orthorhombic SeO$_2$ [Pmc2$_1$, orthorhombic], (010) biaxial strain, ε = -1%; LDA; average electron effective mass: 1.14 mₑ
WZ InP; optB86b-vdW; average electron effective mass: 0.05 mₑ; vs observed: InP (P63mc): electron mass 0.078 m_e (nanostructure, along c, magneto-photoluminescence up to 29 T)